DFT results

When Nb<sub>5</sub>Ru<sub>4</sub>B [P2/m] is calculated with r²SCAN, the formation energy is -0.38 eV/atom.
When Cs<sub>2</sub>(H<sub>3</sub>PO<sub>4</sub>)(SeO<sub>4</sub>) [P2<sub>1</sub>/c] is calculated with r²SCAN, the formation energy is -1.61 eV/atom.
We ran r2SCAN+rVV10 on SrSn6 [R-3m] and found that its formation energy is -0.23 eV/atom.
We ran r2SCAN+U on SrCuMn<sub>2</sub>O<sub>5</sub> [Pnma] and found that its formation energy is -2.04 eV/atom.
When BiWO<sub>4</sub> [C2/m] is calculated with r2SCAN+U, the formation energy is -1.79 eV/atom.
We ran r²SCAN on GeMoO<sub>4</sub> [P2<sub>1</sub>/c] and found that its formation energy is -1.91 eV/atom.
When SrRu4Si2 [Cmmm] is calculated with r²SCAN, the formation energy is -0.42 eV/atom.
We ran r²SCAN on Ru3Si [I-4] and found that its formation energy is -0.23 eV/atom.
As measured, NiBi (P63/mmc) has a formation enthalpy of -1.85 kcal/mol (298 K). We ran r2SCAN+rVV10 on NiAs-type NiBi [P6<sub>3</sub>/mmc] and found that its formation energy is 0.00 eV/atom.
We ran r²SCAN on LuScCr<sub>4</sub>Si<sub>4</sub> [P4/mmm] and found that its formation energy is -0.50 eV/atom.
We ran r²SCAN on AlGe<sub>5</sub> [R-3m] and found that its formation energy is 0.06 eV/atom.
When Ba<sub>2</sub>Sr<sub>3</sub>O<sub>5</sub> [Cmcm] is calculated with r²SCAN, the formation energy is -2.86 eV/atom.
We ran HSE06 on LiMgZnCoMn2O8 [P43] and found that its formation energy is -1.86 eV/atom.
When CaMgMo<sub>2</sub>N<sub>4</sub> [P2<sub>1</sub>/m] is calculated with r²SCAN, the formation energy is -0.88 eV/atom.
As measured, MoS2 (P63/mmc) has a formation enthalpy of -275.7 kJ/mol (298 K). When 2H-MoS<sub>2</sub> is calculated with rev-vdW-DF2, the formation energy is -0.96 eV/atom.
We ran r²SCAN on V<sub>5</sub>O<sub>6</sub> [C2/m] and found that its formation energy is -2.46 eV/atom.
When Pd3InAs3 [Cmc21] is calculated with r2SCAN+rVV10, the formation energy is -0.37 eV/atom.
We ran r2SCAN+rVV10 on delafossite CuGaO<sub>2</sub> and found that its formation energy is -1.55 eV/atom.
We ran r²SCAN on PdGa2O3 [Pm] and found that its formation energy is -1.67 eV/atom.
We ran r²SCAN on K<sub>2</sub>CdSn [Cmcm] and found that its formation energy is -0.29 eV/atom.
When IrCu<sub>2</sub>Ag [P-6m2] is calculated with r²SCAN, the formation energy is 0.14 eV/atom.
We ran r²SCAN on Cu<sub>3</sub>GeO<sub>5</sub> [P-1] and found that its formation energy is -1.08 eV/atom.
When NiCr2ZrO6 [P2/c] is calculated with r2SCAN+U, the formation energy is -2.54 eV/atom.
We ran r²SCAN on V<sub>3</sub>Ir [Fm-3m] and found that its formation energy is -0.48 eV/atom.